1. PbI$_{2}$ (Cmce, #64), 2D form, thickness 1 layer: HSE06@PBE computed electronic band gap 3.3 eV [expt.: PbI2 (R-3m): band gap = 2.98 eV (film, 1 layer, scanning tunnelling spectroscopy)]
2. MgZn$_{3}$S$_{2}$Se$_{2}$(11$\bar{2}$0) slab (P3m1, #156), film thickness 10.0 Å: HSE06@PBE computed electronic band gap 3.1 eV
3. alpha-LiGaO$_{2}$(11$\bar{2}$0) slab (R$\bar{3}$m, #166), film thickness 8.7 Å: PBEsol computed electronic band gap 2.6 eV [expt.: bulk LiGaO2 (Pna21): band gap = 5.2 eV]
4. CdZnSSe (P3m1, #156): PBE0@PBE computed electronic band gap 2.9 eV [expt.: Cd0.5Zn0.5S0.5Se0.5 (wurtzite, P63mc): band gap = 2.43 eV (film, 300 K, optical transmission)]